r²SCAN+rVV10 run on Tm2TeO6 (R-3, rhombohedral), no spin finished: bulk modulus B0 = 21 GPa
r²SCAN+rVV10 run on BaSi2O2N2 (Cmc21) finished: bulk modulus B0 = 110 GPa
r²SCAN+rVV10 run on dipotassium magnesium dicarbonate (K2Mg(CO3)2) (R-3m, rhombohedral) finished: bulk modulus B0 = 70 GPa; vs observed: bulk modulus 57 GPa (single crystal, synchrotron single-crystal XRD in a diamond-anvil cell)
r2SCAN meta-GGA run on Be3SiO5 (Cmc21, orthorhombic) finished: bulk modulus B0 = 179 GPa
r2SCAN meta-GGA run on intermetallic Zr3NiPd2Al3 (P-62m, hexagonal) finished: bulk modulus B0 = 147 GPa
r2SCAN meta-GGA run on molybdenum platinum silicide (MoPtSi) (Pnma, orthorhombic) finished: bulk modulus B0 = 248 GPa
r2SCAN meta-GGA run on barium palladium antimonide (BaPdSb) (Pnma, orthorhombic), no spin finished: bulk modulus B0 = 52 GPa
r2SCAN meta-GGA run on L21 GdAu2In finished: bulk modulus B0 = 97 GPa
r²SCAN+rVV10 run on AgHg2InTe4 (I-42m) finished: bulk modulus B0 = 44 GPa
r2SCAN meta-GGA run on lanthanum iron iridium oxide (La2FeIrO6) (P21/c, monoclinic) finished: bulk modulus B0 = 187 GPa
r2SCAN meta-GGA run on CsMnAu4Ga3 (P1) finished: bulk modulus B0 = 64 GPa
r2SCAN meta-GGA run on ordered Cs0.5K0.5TlF3 (Fm-3m, cubic) finished: bulk modulus B0 = 51 GPa
r2SCAN meta-GGA run on osmium boride (Os2B) (P63/mmc, hexagonal), no spin finished: bulk modulus B0 = 387 GPa
r2SCAN meta-GGA run on Cs2NaGdP2 (Ibam) finished: bulk modulus B0 = 23 GPa
r2SCAN meta-GGA run on BP3N6 (P1, triclinic) finished: bulk modulus B0 = 168 GPa
r2SCAN meta-GGA run on Mg2Pt2Pb (P4/mbm) finished: bulk modulus B0 = 101 GPa